Simulation summary

Pb₄ZnS₃Se₂ in R3m was studied in DFT (PBEsol) (remark: without LO-TO splitting), where its highest-frequency Γ mode without LO–TO splitting equals 236 cm⁻¹. Rb₃CrO₃F₃ in R3 (lattice parameters set to Rb₃MoO₃F₃ values) was studied in DFT (PBEsol) (remark: without LO-TO splitting), where its highest-frequency Γ mode without LO–TO splitting equals 885 cm⁻¹. YRhC2 in Amm2 (+1% uniaxial strain along [010]) was studied in DFT (r2SCAN) (remark: without LO-TO splitting), where its highest-frequency Γ mode without LO–TO splitting equals 1420 cm⁻¹. CaCu₄In in F-43m (uniaxial [001] strain of -1.5%) was studied in hybrid DFT (HSE06) (remark: without LO-TO splitting), where its highest-frequency Γ mode without LO–TO splitting equals 237 cm⁻¹. Within PET-OMat-S (machine-learned potential), Cd₃ZnS₃Se in R3m (remark: without LO-TO splitting) is found to have a highest-frequency Γ mode without LO–TO splitting of 268 cm⁻¹. Within hybrid DFT (HSE06), Rb₂AuBi in Cmcm (remark: without LO-TO splitting) is found to have a highest-frequency Γ mode without LO–TO splitting of 147 cm⁻¹. Within r2SCAN+D3(BJ), AlSeF in C2/m (remark: without LO-TO splitting) is found to have a highest-frequency Γ mode without LO–TO splitting of 711 cm⁻¹. BaGaSiF in P4/nmm was studied in DFT (PBEsol) (remark: without LO-TO splitting), where its highest-frequency Γ mode without LO–TO splitting equals 301 cm⁻¹. Within PET-MAD-S 1.6 (machine-learned potential), In₂Sc₃N₅ in C2/m (remark: without LO-TO splitting) is found to have a highest-frequency Γ mode without LO–TO splitting of 602 cm⁻¹. CdHe₂TiF₆ in Fm-3m was studied in SevenNet-l3i5 (machine-learned potential) (remark: without LO-TO splitting), where its highest-frequency Γ mode without LO–TO splitting equals 630 cm⁻¹. Within hybrid DFT (HSE06), Ti₂Ru in P-3m1 (remark: without LO-TO splitting) is found to have a highest-frequency Γ mode without LO–TO splitting of 321 cm⁻¹. ZnTiF₆ in R-3 was studied in r2SCAN+D3(BJ) (remark: without LO-TO splitting), where its highest-frequency Γ mode without LO–TO splitting equals 654 cm⁻¹. zinc-blende BeSe (+2.4% (111) biaxial strain, out-of-plane dimension fixed) was studied in DFT (PBEsol) (remark: without LO-TO splitting), where its highest-frequency Γ mode without LO–TO splitting equals 492 cm⁻¹. Experimentally, BeSe (F-43m) has a highest zone-centre phonon of 501 cm⁻¹ (film, Raman scattering). Within DFT (PBEsol), Ga₆NP₂As₃ in P3m1 (remark: without LO-TO splitting) is found to have a highest-frequency Γ mode without LO–TO splitting of 573 cm⁻¹. Within DFT (r2SCAN), Ga₃Al₂NSb₄ in R3m (remark: without LO-TO splitting) is found to have a highest-frequency Γ mode without LO–TO splitting of 592 cm⁻¹. ZnCdSn₂P₂As₂ in C2 (uniaxial [001] strain of +1%) was studied in DFT (PBEsol) (remark: without LO-TO splitting), where its highest-frequency Γ mode without LO–TO splitting equals 321 cm⁻¹. Co2AlSi2 in P-3m1 was studied in DFT (PBEsol) (remark: without LO-TO splitting), where its highest-frequency Γ mode without LO–TO splitting equals 441 cm⁻¹. Within DFT (r2SCAN), Sr₂GeSe₄ in Ama2 (-2.25% (001) biaxial strain, out-of-plane dimension fixed) (remark: without LO-TO splitting) is found to have a highest-frequency Γ mode without LO–TO splitting of 290 cm⁻¹. Within DFT (r2SCAN), Zr₃MoIr₂ in Cmmm (remark: without LO-TO splitting) is found to have a highest-frequency Γ mode without LO–TO splitting of 227 cm⁻¹. GeC in P4₂/mnm was studied in DFT (r2SCAN) (remark: without LO-TO splitting), where its highest-frequency Γ mode without LO–TO splitting equals 816 cm⁻¹. Mg₂Sc₆C in Fm-3m was studied in MACE-MPA-0 (machine-learned potential) (remark: without LO-TO splitting), where its highest-frequency Γ mode without LO–TO splitting equals 399 cm⁻¹. Within MACE-MPA-0 (machine-learned potential), TiAgGa₂ in P4/mmm (lattice parameters set to ZrAgGa₂ values) (remark: without LO-TO splitting) is found to have a highest-frequency Γ mode without LO–TO splitting of 141 cm⁻¹. Within DFT (PBEsol), Tl₄SbPBi₂ in I-4 (lattice parameters set to In₄SbPBi₂ values) (remark: without LO-TO splitting) is found to have a highest-frequency Γ mode without LO–TO splitting of 282 cm⁻¹. LiBa₄CuC₂O₁₀ in I-42m (uniaxial [100] strain of +0.75%) was studied in DFT (r2SCAN) (remark: without LO-TO splitting), where its highest-frequency Γ mode without LO–TO splitting equals 1456 cm⁻¹. Cd₅SSe₂Te₂ in I4mm was studied in PET-OMAD-S (machine-learned potential) (remark: without LO-TO splitting), where its highest-frequency Γ mode without LO–TO splitting equals 240 cm⁻¹. Ba₂SnGe in Amm2 (+2.25% (001) biaxial strain, out-of-plane dimension fixed) was studied in DFT (PBEsol) (remark: without LO-TO splitting), where its highest-frequency Γ mode without LO–TO splitting equals 155 cm⁻¹. Within DFT (r2SCAN), K₂MgTiTe₄ in I-42m (remark: without LO-TO splitting) is found to have a highest-frequency Γ mode without LO–TO splitting of 291 cm⁻¹. Within PET-OMat-S (machine-learned potential), MgPb₂ZnSe₄ in P-42m (lattice parameters set to MgCd₂ZnSe₄ values) (remark: without LO-TO splitting) is found to have a highest-frequency Γ mode without LO–TO splitting of 330 cm⁻¹. Within PET-OMat-S (machine-learned potential), LaGe₅ in Immm ((100) biaxial strain, ε = +1.5%) (remark: without LO-TO splitting) is found to have a highest-frequency Γ mode without LO–TO splitting of 202 cm⁻¹. Within DFT (PBEsol), AlN ((11-20) biaxial strain, ε = -2.25%) (remark: without LO-TO splitting) is found to have a highest-frequency Γ mode without LO–TO splitting of 740 cm⁻¹. When AlN (F-43m) is measured, the highest zone-centre phonon is 646 cm⁻¹ (film, infrared spectroscopic ellipsometry). Cu₂InGaSe₃S in P1 was studied in SevenNet-0 (machine-learned potential) (remark: without LO-TO splitting), where its highest-frequency Γ mode without LO–TO splitting equals 279 cm⁻¹. Within DFT (r2SCAN), Rh2O3(II)-type In₂O₃ (uniaxial [010] strain of +0.75%) (remark: without LO-TO splitting) is found to have a highest-frequency Γ mode without LO–TO splitting of 617 cm⁻¹. Experiment gives unstrained In2O3 (cubic bixbyite, Ia-3) a highest zone-centre phonon of 636.2 cm⁻¹ (single crystal, 10 K, Raman spectroscopy).